First-principles data

Crystal  Symmetry  Case  Theory  Remark  Result  experiment
CdI2  -  sheet  r2SCAN  -  lattice constant a 4.287 Å; mean distance to the nearest neighbour 3.013 Å; height between the outermost atoms 3.438 Å; shortest distance from I to its first shell of neighbours 3.013 Å; longest distance from I to its first shell of neighbours 3.013 Å  -
Cr2NbHf2N5  R3m  ε_biax = -3% in the (0001) plane  LDA  -  lattice constant a 2.974 Å; lattice constant c 37.08 Å; density 10.94 g/cm³; mean distance to the nearest neighbour 2.092 Å; shortest distance from Hf to its first shell of neighbours 2.170 Å; longest distance from Hf to its first shell of neighbours 2.197 Å  -
GeBiSbTe4  I-4m2  -  PBEsol  -  lattice constant a 6.077 Å; lattice constant c 12.04 Å; density 6.824 g/cm³; mean distance to the nearest neighbour 2.986 Å  -
InSc4N5  C2/m  -  r2SCAN  -  lattice constant a 10.63 Å; lattice constant b 3.219 Å; lattice constant c 7.857 Å; density 5.169 g/cm³; mean distance to the nearest neighbour 2.232 Å; β of the conventional cell 119.3 °  -
Pt2GdCaB2  Pmc21  -  PBE+U  -  lattice constant a 4.372 Å; lattice constant b 7.271 Å; lattice constant c 6.549 Å  -
Mn4PrCaO7  C2  -  PBE+U  -  lattice constant a 9.042 Å; lattice constant b 9.185 Å; lattice constant c 6.378 Å; β of the conventional cell 134.5 °  -
CsBrF6  R-3  -  PBEsol  -  lattice constant a 7.961 Å; lattice constant c 7.991 Å; density 3.712 g/cm³; mean distance to the nearest neighbour 2.038 Å; shortest distance from Cs to its first shell of neighbours 3.136 Å; longest distance from Cs to its first shell of neighbours 3.266 Å  a = 7.799, c = 7.963 Å (diffraction)
SnAuNi2  Cmcm  [100] axis strained uniaxially by -2.4%  PBEsol  -  lattice constant a 5.921 Å; lattice constant b 8.896 Å; lattice constant c 4.322 Å; density 12.64 g/cm³; mean distance to the nearest neighbour 2.597 Å; shortest distance from Sn to its first shell of neighbours 2.594 Å  -
Mg2CdZnO4  P4/mmm  +1% biaxial strain in the (110) plane  PBEsol  -  lattice constant a 4.408 Å; lattice constant c 4.446 Å; density 5.583 g/cm³; mean distance to the nearest neighbour 2.204 Å; shortest distance from Mg to its first shell of neighbours 2.204 Å; longest distance from Mg to its first shell of neighbours 2.223 Å  -
TaFeS4  Cmmm  -  PBE  -  lattice constant a 7.854 Å; lattice constant b 8.152 Å; lattice constant c 3.410 Å; density 5.553 g/cm³; mean distance to the nearest neighbour 2.308 Å  -
PbHgSe2  R-3m  at 1 GPa  r2SCAN  -  lattice constant a 4.218 Å; lattice constant c 20.28 Å; density 9.023 g/cm³; mean distance to the nearest neighbour 2.929 Å  -
Ba2ZrTiO6  Amm2  -1% biaxial strain in the (100) plane  PBE  -  lattice constant a 8.197 Å; lattice constant b 5.858 Å; lattice constant c 5.905 Å; density 5.970 g/cm³; mean distance to the nearest neighbour 2.133 Å; shortest distance from Ba to its first shell of neighbours 2.826 Å  -
HgCdSeTe  Pmm2  ε_biax = -3% in the (001) plane  PBE  -  lattice constant a 4.411 Å; lattice constant b 4.419 Å; lattice constant c 6.664 Å; density 6.642 g/cm³; mean distance to the nearest neighbour 2.730 Å; shortest distance from Te to its first shell of neighbours 2.822 Å  -
AgSc2KSe4  P2/m  -  PBEsol  -  lattice constant a 6.721 Å; lattice constant b 3.857 Å; lattice constant c 7.140 Å; density 4.962 g/cm³; mean distance to the nearest neighbour 2.747 Å; β of the conventional cell 91.66 °  -
W3MoTe8  Pm  -  PBE+D3(BJ)  -  lattice constant a 6.285 Å; lattice constant b 3.489 Å; lattice constant c 13.47 Å; density 9.395 g/cm³; mean distance to the nearest neighbour 2.742 Å; β of the conventional cell 93.55 °  -
Co5Fe3  Pmm2  ε_biax = -0.8% in the (010) plane  PBEsol  doubtful  lattice constant a 2.418 Å; lattice constant b 7.873 Å; lattice constant c 4.191 Å; density 9.620 g/cm³; mean distance to the nearest neighbour 2.401 Å; shortest distance from Co to its first shell of neighbours 2.391 Å  -
ZnSnSeTe  Pm  ε_biax = -2% in the (001) plane  r2SCAN  -  lattice constant a 4.434 Å; lattice constant b 4.145 Å; lattice constant c 6.490 Å; density 5.517 g/cm³; mean distance to the nearest neighbour 2.536 Å; shortest distance from Zn to its first shell of neighbours 2.388 Å  -
NiPt3Si4  Pmc21  ε_biax = +1.5% in the (001) plane  PBE  -  lattice constant a 3.611 Å; lattice constant b 12.07 Å; lattice constant c 5.442 Å; density 10.59 g/cm³; mean distance to the nearest neighbour 2.401 Å; shortest distance from Ni to its first shell of neighbours 2.377 Å  -
AgPtMo2  Pmm2  -  LDA  -  lattice constant a 2.697 Å; lattice constant b 4.485 Å; lattice constant c 4.958 Å; density 13.70 g/cm³; mean distance to the nearest neighbour 2.697 Å; shortest distance from Ag to its first shell of neighbours 2.697 Å  -
Sn6Cu5Co  R-3  ε_biax = +1.5% in the (0001) plane  PBE  -  lattice constant a 7.230 Å; lattice constant c 15.25 Å; density 7.860 g/cm³; mean distance to the nearest neighbour 2.572 Å; shortest distance from Cu to its first shell of neighbours 2.503 Å; longest distance from Cu to its first shell of neighbours 2.787 Å  -
GaInPSb  R3m  at p = 3 GPa  PBEsol  -  lattice constant a 4.174 Å; lattice constant c 20.42 Å; density 5.452 g/cm³; mean distance to the nearest neighbour 2.441 Å; mean distance from the Ga site to its first shell of neighbours 2.324 Å  -
HfSrO3  Imma  ε_biax = +3% in the (001) plane  PBE  -  lattice constant a 6.021 Å; lattice constant b 8.455 Å; lattice constant c 5.740 Å; density 7.140 g/cm³; mean distance to the nearest neighbour 2.204 Å; shortest distance from O to its first shell of neighbours 2.107 Å  unstrained HfSrO3 (orthorhombic perovskite, Pnma): density 7.6 g/cm³
Na2CaOF2  P4/mmm  +1% uniaxial strain along [001]  PBE  -  lattice constant a 4.697 Å; lattice constant c 4.641 Å; density 2.272 g/cm³; mean distance to the nearest neighbour 2.320 Å; shortest distance from Ca to its first shell of neighbours 2.320 Å; longest distance from Ca to its first shell of neighbours 2.348 Å  -
Pb8S3Se5  Pm  ε_biax = -1.6% in the (001) plane  rev-vdW-DF2  -  lattice constant a 4.237 Å; lattice constant b 8.472 Å; lattice constant c 12.26 Å; density 8.110 g/cm³; mean distance to the nearest neighbour 2.968 Å; shortest distance from Pb to its first shell of neighbours 2.931 Å  -
K2MnO2  Ibam  -  PBE+U  -  lattice constant a 6.246 Å; lattice constant b 10.49 Å; lattice constant c 5.607 Å  -
Bi2In2LuAs  P-6m2  at p = 1 GPa  LDA  -  lattice constant a 4.655 Å; lattice constant c 10.77 Å; density 7.374 g/cm³; mean distance to the nearest neighbour 2.717 Å  -
PbSrAsI  Pmm2  -  PBEsol  -  lattice constant a 4.329 Å; lattice constant b 5.101 Å; lattice constant c 8.090 Å; density 4.616 g/cm³; mean distance to the nearest neighbour 2.931 Å; shortest distance from I to its first shell of neighbours 3.174 Å  -
Cu3Ni  Pmmm  -  PBE  -  lattice constant a 2.550 Å; lattice constant b 3.577 Å; lattice constant c 5.108 Å; density 8.885 g/cm³; mean distance to the nearest neighbour 2.527 Å; shortest distance from Cu to its first shell of neighbours 2.514 Å  -
NiAs-type FeO  -  [11-20] axis strained uniaxially by +4.5%  PBE  -  lattice constant a 2.851 Å; lattice constant c 5.398 Å; density 6.103 g/cm³; mean distance to the nearest neighbour 2.134 Å; shortest distance from Fe to its first shell of neighbours 2.133 Å; longest distance from Fe to its first shell of neighbours 2.155 Å  unstrained FeO (Fm-3m): density 5.8 g/cm³ (293 K)
Pt2NbS6  C2/m  -  PBE+D3(BJ)  -  lattice constant a 12.29 Å; lattice constant b 3.510 Å; lattice constant c 8.062 Å; density 6.621 g/cm³; mean distance to the nearest neighbour 2.409 Å; β of the conventional cell 103.1 °  -
In2Na2S3  C2/m  -  PBE  -  lattice constant a 6.941 Å; lattice constant b 12.01 Å; lattice constant c 8.860 Å; density 3.459 g/cm³; mean distance to the nearest neighbour 2.681 Å; β of the conventional cell 104.8 °  -
WSiC2  P3m1  -  PBEsol  -  lattice constant a 3.088 Å; lattice constant c 5.583 Å; density 8.498 g/cm³; mean distance to the nearest neighbour 1.929 Å; shortest distance from Si to its first shell of neighbours 1.876 Å; longest distance from Si to its first shell of neighbours 1.938 Å  -